Calculated properties

Ir2Co8CuNi (C2) was studied in PET-OMat-S (machine-learned potential) (remark: without LO-TO splitting), where its top optical phonon equals 260 cm-1. Ru4NiGe5 (C2/m) was studied in r²SCAN (remark: without LO-TO splitting), where its top optical phonon equals 224 cm-1. Within r2SCAN+D3(BJ), C18H10Cl2P2O4 (P2_1/c) (remark: without LO-TO splitting) is found to have a top optical phonon of 3425 cm-1. Within MACE-MPA-0 (machine-learned potential), SrNi2GaAl (I-4m2) (remark: without LO-TO splitting) is found to have a top optical phonon of 225 cm-1. Within GGA-PBEsol, LaPo (Fm-3m) (remark: without LO-TO splitting) is found to have a top optical phonon of 134 cm-1. Mg2Fe3In (R-3m) was studied in GGA-PBEsol (remark: without LO-TO splitting), where its top optical phonon equals 295 cm-1. Cd3Zn2Se4Te (Imm2) was studied in GGA-PBEsol (remark: without LO-TO splitting), where its top optical phonon equals 215 cm-1. Y5ScZn6 (Immm) was studied in PET-MAD-S 1.6 (machine-learned potential) (remark: without LO-TO splitting), where its top optical phonon equals 184 cm-1. Fe4Ni3Mn (Pmmm) was studied in PET-OMat-S (machine-learned potential) (remark: without LO-TO splitting), where its top optical phonon equals 283 cm-1. Within SevenNet-l3i5 (machine-learned potential), Y3TaCo8 (R3m) (remark: without LO-TO splitting) is found to have a top optical phonon of 263 cm-1. Within MACE-MPA-0 (machine-learned potential), Mn5PdCo6 (Cmmm) (remark: without LO-TO splitting) is found to have a top optical phonon of 254 cm-1. MgCdIn4Se8 (R3m) was studied in PET-OMat-S (machine-learned potential) (remark: without LO-TO splitting), where its top optical phonon equals 251 cm-1. Nb6C (P-31m) was studied in MACE-MPA-0 (machine-learned potential) (remark: without LO-TO splitting), where its top optical phonon equals 563 cm-1. Pt7Al3 (C2/m) was studied in EAM (force field) (remark: without LO-TO splitting), where its top optical phonon equals 292 cm-1. Zr2I5F (Amm2) was studied in rVV10 (remark: without LO-TO splitting), where its top optical phonon equals 419 cm-1. FeCoNi2 (Pmmm) was studied in SevenNet-l3i5 (machine-learned potential) (remark: without LO-TO splitting), where its top optical phonon equals 285 cm-1. Mn4FePtNi4 (P4/m) was studied in PET-OMat-S (machine-learned potential) (remark: without LO-TO splitting), where its top optical phonon equals 268 cm-1. Ni3AgSn2Sb (Cm) was studied in GGA-PBEsol (remark: without LO-TO splitting), where its top optical phonon equals 256 cm-1. Within EAM (force field), FePd (Pm-3m) (remark: not the ground state; without LO-TO splitting) is found to have a top optical phonon of 226 cm-1. Within CHGNet 0.3.0 (machine-learned potential), Hg7O3Cl2 (Pbcm) (biaxial ε_∥ = -2%, (001) plane) (remark: without LO-TO splitting) is found to have a top optical phonon of 395 cm-1. Tl2PdF3Cl (Amm2) was studied in r²SCAN (remark: without LO-TO splitting), where its top optical phonon equals 494 cm-1. Within DFT-LDA, β-brass (CuZn) (Pm-3m) (-1.5% biaxial strain in the (111) plane) (remark: without LO-TO splitting) is found to have a top optical phonon of 257 cm-1. HfCrPt6 (P4/mmm) was studied in MACE-MPA-0 (machine-learned potential) (remark: without LO-TO splitting), where its top optical phonon equals 200 cm-1. Within r²SCAN, V2C (P-3m1) (remark: without LO-TO splitting) is found to have a top optical phonon of 685 cm-1. HfZrIrCo (F-43m) was studied in GGA-PBEsol (remark: not the ground state; without LO-TO splitting), where its top optical phonon equals 199 cm-1. Within PET-OMat-S (machine-learned potential), Tl3MnCl5 (I4/mcm) (remark: without LO-TO splitting) is found to have a top optical phonon of 283 cm-1. Within r2SCAN+D3(BJ), C6H6N2OS2 (P2_1) (at a pressure of 0.5 GPa) (remark: without LO-TO splitting) is found to have a top optical phonon of 3538 cm-1. Cd7HgS6Se2 (P3m1) was studied in SevenNet-0 (machine-learned potential) (remark: without LO-TO splitting), where its top optical phonon equals 270 cm-1. Within PET-OMAD-S (machine-learned potential), Mg2HgBN3 (I4/mmm) (remark: without LO-TO splitting) is found to have a top optical phonon of 1689 cm-1. Within PET-OMat-S (machine-learned potential), Al5S6 (C2/m) (remark: without LO-TO splitting) is found to have a top optical phonon of 387 cm-1. Within SevenNet-0 (machine-learned potential), YPO4 (I4_1/amd) (remark: without LO-TO splitting) is found to have a top optical phonon of 808 cm-1. In experiments on it, the highest zone-centre phonon is 1058 cm⁻¹ (Raman). Within EAM (force field), CoPtNi4 (Pm) (remark: without LO-TO splitting) is found to have a top optical phonon of 302 cm-1.